In experiments on Ti2AlC (P63/mmc), a = 3.06, c = 13.62 Å (H phase, Cr2AlC type). HSEsol gives Ti2AlC MAX phase a lattice constant a of 3.025 Å and a lattice constant c of 13.597 Å. In experiments on VPt2 (Immm), a = 2.724, b = 8.302 Å (X-ray powder diffraction, on the paper's own axes). BEEF-vdW gives MoPt2-type VPt2 a lattice constant a of 2.759 Å, a lattice constant b of 3.825 Å and a lattice constant c of 8.470 Å. revTPSS predicts that erbium chloride (C2/m) (remark: it relaxed far from the starting structure) has a lattice constant a of 6.872 Å, a lattice constant b of 11.900 Å, a lattice constant c of 7.731 Å and a cell angle β of 106.79 degrees. Experiment gives TeI4 (I41/amd) a = 16.12, c = 11.2 Å (tetragonal, X-ray diffraction). rev-vdW-DF2 predicts that TeI4 (I41/amd) has a lattice constant a of 16.862 Å and a lattice constant c of 11.734 Å.